Computed values

Crystal & Space group & Case & Functional & Remark & Electron work function [eV] & observed \\
\hline
PtPdSe2S2 & P21/c & (001) surface, 8.4 Å film & PBE & - & 5.09 & - \\
Ta$_{2}$TiSi$_{6}$(001) surface & C222 & thickness t = 6.6 Å & PBE & - & 4.14 & - \\
NiRuSi$_{4}$(100) surface & C2/m & thickness t = 12.5 Å & r2SCAN & - & 5.10 & - \\
L12 Ti$_{3}$Au(111) surface & - & thickness t = 7.0 Å & PBE & - & 4.25 & - \\
strontium disilicide (SrSi$_{2}$) & P4$_{3}$32 & (001) slab, thickness t = 6.5 Å & PBEsol & - & 3.45 & - \\
Au$_{2}$Pt$_{3}$Ag(100) surface & C2 & thickness t = 9.3 Å & r2SCAN & - & 5.44 & - \\
carbon (C) & R$\bar{3}$m & sheet, 1 monolayer & LDA & - & 4.58 & C (graphene, P63/mmc): work function = 4.39 eV (monolayer, threshold X-PEEM) \\
alpha-Zr & P63/mmc & (11-20) surface, 4.8 Å film & r2SCAN & - & 3.22 & Zr (P63/mmc): work function = 4.1 eV (thermionic emission) \\
orthorhombic dicalcium stannide(001) surface & - & thickness t = 19.2 Å & optB88-vdW & - & 3.30 & - \\
ordered Hf$_{0.4}$Zr$_{0.6}$N(010) surface & Immm & thickness t = 9.1 Å & PBE & - & 2.11 & - \\
palladium (Pd) & - & (001) slab, thickness t = 11.6 Å & r²SCAN+SOC & - & 5.08 & Pd (Fm-3m): work function = 4.97 eV (after 1000 h outgassing at 900 K, photoelectric) \\
ordered Hg$_{0.5}$Mg$_{0.5}$S & - & (110) film, film thickness ~11 Å, {100}-oriented with respect to the parent cubic axes & PBE & - & 4.86 & - \\
HfZrSe2Te2 & Cm & sheet, 2 layers & PBE+D3(BJ) & doubtful & 4.91 & - \\
MnP-type palladium monogermanide(010) surface & Pnma & thickness t = 5.3 Å & r²SCAN+rVV10 & - & 4.57 & - \\
Cu$_{2}$Ni(100) surface & Immm & thickness t = 5.0 Å & r2SCAN & - & 4.51 & - \\
niobium(IV) sulfide (NbS$_{2}$) & R$\bar{3}$m & sheet, 1 monolayer & r²SCAN+rVV10 & - & 5.38 & - \\
fcc elemental lithium(001) surface & - & thickness t = 8.6 Å & r2SCAN & - & 3.10 & Li (Im-3m): work function = 2.9 eV \\
3R-niobium(IV) selenide & - & sheet, 3 monolayers & LDA & - & 5.82 & NbSe2 (P63/mmc): work function = 5.9 eV \\
indium(II) selenide (InSe) & Pnnm & (010) slab, thickness t = 16.6 Å & MS2 & - & 4.22 & InSe (R3m): work function = 4.5 eV ((001) face, XPS secondary-electron cutoff) \\
CdTi(100) surface & P4/nmm & thickness t = 5.7 Å & PBEsol & - & 3.74 & - \\
bcc indium metal(111) surface & - & thickness t = 9.9 Å & PBEsol & - & 3.86 & In (phase not stated): work function = 4.12 eV (polycrystal or average over low-index faces) \\
Ti4CrFe2Ni & R3m & (11-20) surface, 6.3 Å film & PBE & doubtful & 4.38 & - \\
InAgAu$_{3}$(11$\bar{2}$0) surface & P3m1 & thickness t = 4.6 Å & LDA & - & 5.09 & - \\
YAl2Ge2 & P-3m1 & (11-20) surface, 8.5 Å film & LDA & - & 4.13 & - \\
CoRh(11$\bar{2}$0) surface & R$\bar{3}$m & thickness t = 6.5 Å & PBE & - & 4.11 & - \\
MoN & - & (11-20) film, about 9 Å thick & r2SCAN & - & 4.34 & - \\
WGeSi(110) surface & I4mm & thickness t = 13.8 Å & rev-vdW-DF2 & - & 4.64 & - \\
AuCoSi$_{2}$(010) surface & Pmn2$_{1}$ & thickness t = 5.5 Å & PW91 & - & 4.86 & - \\
HgGeSb2 & R3m & (11-20) surface, 9.0 Å film & PBE & doubtful & 4.39 & - \\
tetragonal diiron arsenide(100) surface & - & thickness t = 3.7 Å & LDA & - & 4.66 & - \\
NiPdSi$_{2}$(010) surface & Pmc2$_{1}$ & thickness t = 5.8 Å & PBEsol & - & 4.34 & - \\
NbTi$_{2}$Hf$_{2}$N$_{5}$(010) surface & Imm2 & thickness t = 4.4 Å & PBEsol & - & 2.82 & - \\